DFT results

PBEsol run on monoclinic GeSe2O6 in P2_1/c, no. 14, under biaxial strain of -0.5% in the (100) plane finished: calculated smallest direct gap = 4.102 eV [measured: unstrained GeSe2O6 (P21/c): band gap 5.27 eV (powder, optical diffuse reflectance)]
evGW0@r2SCAN run on 6H-PbI2 in P3m1 finished: calculated smallest direct gap = 3.415 eV [measured: PbI2 (hexagonal, P-3m1): band gap 2.57 eV]
r2SCAN+D4+SOC run on Mg3Cd4S5Se2 in R3m finished: calculated smallest direct gap = 2.011 eV
DD-RSH-CAM run on ScInS3 in P21/m, +1.5% uniaxial strain along [010], other dimensions held finished: calculated smallest direct gap = 3.441 eV
DSH run on trigonal Al3In3Sb2As4 in P3m1, no. 156, under biaxial strain of -2% in the (11-20) plane finished: calculated smallest direct gap = 1.043 eV
HSE06 run on trigonal CdMgSSe in P3m1, no. 156, under 4 GPa finished: calculated smallest direct gap = 2.579 eV
SCAN0 run on c-boron phosphide finished: calculated smallest direct gap = 5.287 eV [measured: BP (F-43m): smallest direct gap 4.25 eV (film, photo- and electroreflectance)]
r2SCAN run on rhombohedral strontium bismuth zirconium oxide SrBi2ZrO6 in R3, no. 146, under 4 GPa finished: calculated smallest direct gap = 3.549 eV
PBEsol0+SOC run on orthorhombic barium strontium oxide Ba3Sr4O7 in Immm, no. 71, -1.2% uniaxial deformation along [001] finished: calculated smallest direct gap = 4.424 eV
HSE06 run on tetragonal magnesium silver gallium telluride Mg2AgGaTe4 in I-42m, no. 121, +1.5% uniaxial deformation along [001] finished: calculated smallest direct gap = 2.147 eV, energy relative to the unstrained cell = 0.602 meV/atom, uniaxial stress, positive in tension = 0.406 GPa
HSE06 run on monoclinic MgBaB2O5 in C2, no. 5 finished: calculated smallest direct gap = 6.435 eV
HSE06 run on ZnTe in P6422, -2.4% uniaxial strain along [1-100] finished: calculated smallest direct gap = 1.514 eV [measured: unstrained ZnTe (sphalerite, F-43m): band gap 2.25 eV (at Γ)]
TASK run on orthorhombic Al4NP3 in Amm2, no. 38, under 4 GPa finished: calculated smallest direct gap = 0.606 eV
HSE06+D3 run on HfZrS4 in P2/m finished: calculated smallest direct gap = 1.877 eV
PBEsol+D3(BJ) run on tetragonal barium triselenide (BaSe3) in P-42_1m, no. 113, under 1.5 GPa finished: calculated smallest direct gap = 0.950 eV [measured: BaSe3 (P-421m) at ambient pressure: smallest direct gap 1.7 eV (powder, optical absorption edge)]
r2SCAN50 run on orthorhombic magnesium sulfate (MgSO4) in Cmcm, no. 63, under 7.5 GPa finished: calculated smallest direct gap = 12.33 eV